Mo2VSi2 (P4/mbm, tetragonal), using the Ti2VSi2 cell parameters; PBEsol; calculated band gap: 0.00 eV
CsKI2O6 (Pm, monoclinic); PBEsol; effective mass of electrons: 0.51 m_e
HfCrIr6 (P4/mmm, tetragonal); PBEsol; minimum optical phonon frequency ω_min at the Γ point (imaginary modes negative): 79.04 cm-1
LiCoFeO3 (C2); LDA (remark: doubtful: it includes the strain energy of another functional's geometry); formation energy from the elements: -1.57 eV atom⁻¹
YNi4B (P6/mmm, hexagonal), +1% (0001) biaxial strain; SevenNet-l3i5 (machine-learned potential); average volume per atom: 12.6 Å³ per atom
CoAu7 (I4/mmm); r²SCAN; N(E) within ~0.4 eV of EF: 0.533 states/eV per atom; largest atomic spin magnetic moment: 2.227 μ_B
Ni3Sb (P6_3/mmc, hexagonal), at a pressure of 20 GPa; r²SCAN; average volume per atom: 11.5 Å³ per atom; vs experimental value: Ni3Sb (Pmmn) at ambient pressure: volume 13.02 Å³/atom (diffraction)
Ag7Ge (Fm-3m); PBEsol; N(E) within ~0.2 eV of EF: 0.271 states/eV per atom
Hf6Sb2As (P-62m); r²SCAN; formation energy from the elements: -0.62 eV atom⁻¹
wurtzite ZnO (P63mc); PBEsol (remark: doubtful); static εr: 10.7; vs experimental value: static permittivity 8.5 (wurtzite, 298 K)
Pt3Tl2SeS (R3m); PBEsol; formation energy from the elements: -0.23 eV atom⁻¹
ZrTi2PdNi3P4 (Pm, monoclinic), +1.5% (001) biaxial strain; CHGNet 0.3.0 (machine-learned potential); strain energy Es: 2.257 meV per atom; mean biaxial stress (tension positive): 1.696 GPa
Ti5CoSi2 (P-4m2, tetragonal); MS0; formation energy from the elements: -0.36 eV atom⁻¹
Sb2GaP2As (Immm, orthorhombic), at a pressure of 10 GPa; r²SCAN; N(E) within ~0.2 eV of EF: 0.364 states/eV per atom
Zr3TaSb2As2 (P-6m2, hexagonal); PBEsol; calculated band gap: 0.00 eV
TiAl2 (I4_1/amd, tetragonal), +2% (001) biaxial strain; r²SCAN; N(E) within ~0.4 eV of EF: 0.423 states/eV per atom; strain energy Es: 9.200 meV per atom; mean biaxial stress (tension positive): 4.569 GPa